Calculated properties

## ordered In0.5Ga0.5P (space group #160), on the lattice of InGaAs2
CHGNet 0.3.0 (machine-learned potential) results
remark: without LO-TO splitting
top zone-centre optical mode: 203 1/cm
lab value: unstrained In0.5Ga0.5P (alloy, F-43m): highest zone-centre phonon 372 cm⁻¹ (infrared transmission)

## CaHf2O6Pb (space group #25)
SevenNet-l3i5 (machine-learned potential) results
remark: without LO-TO splitting
top zone-centre optical mode: 743 1/cm

## Al6TiW (space group #123)
PET-MAD-S 1.6 (machine-learned potential) results
remark: without LO-TO splitting
top zone-centre optical mode: 382 1/cm

## HfSSe (space group #156), +3% biaxial strain in the (0001) plane, other dimensions held
DFT (LDA) results
remark: without LO-TO splitting
top zone-centre optical mode: 284 1/cm

## CuO4Zn3 (space group #38)
MACE-MPA-0 (machine-learned potential) results
remark: without LO-TO splitting
top zone-centre optical mode: 499 1/cm

## GaP (space group P63mc), on the lattice of GaAs
DFT (LDA) results
remark: without LO-TO splitting
top zone-centre optical mode: 320 1/cm
lab value: unstrained GaP (zincblende, F-43m): highest zone-centre phonon 365 cm⁻¹ (quoted experimental phonon frequency)

## COTiZn (space group #160), +1.5% biaxial strain in the (10-10) plane, other dimensions held
DFT-PBE results
remark: without LO-TO splitting
top zone-centre optical mode: 725 1/cm

## InS (space group #160)
PBE+D3(BJ) results
remark: without LO-TO splitting
top zone-centre optical mode: 291 1/cm
lab value: InS (Pnnm): highest zone-centre phonon 317.6 cm⁻¹ (single crystal, 300 K, Raman scattering)

## Al4SbAs3 (space group P3m1)
DFT (LDA) results
remark: without LO-TO splitting
top zone-centre optical mode: 382 1/cm

## Al8MoTi3 (space group #44)
PET-OMat-S (machine-learned potential) results
remark: without LO-TO splitting
top zone-centre optical mode: 357 1/cm

## AgCu2Sn (space group #216)
DFT-PBEsol results
remark: without LO-TO splitting
top zone-centre optical mode: 165 1/cm

## As3Ga2In2P (space group #6)
PET-OMat-S (machine-learned potential) results
remark: without LO-TO splitting
top zone-centre optical mode: 301 1/cm

## ZnTiO3 (space group C2/m)
MACE-MPA-0 (machine-learned potential) results
remark: without LO-TO splitting
top zone-centre optical mode: 791 1/cm

## NbSSe (space group #187)
PBE+D3(BJ) results
remark: without LO-TO splitting
top zone-centre optical mode: 380 1/cm

## ordered Cd0.5Zn0.5Te (space group #156)
PET-OMat-S (machine-learned potential) results
remark: without LO-TO splitting
top zone-centre optical mode: 164 1/cm

## BaI2 (space group #62)
PBEsol+D3 results
remark: without LO-TO splitting
top zone-centre optical mode: 116 1/cm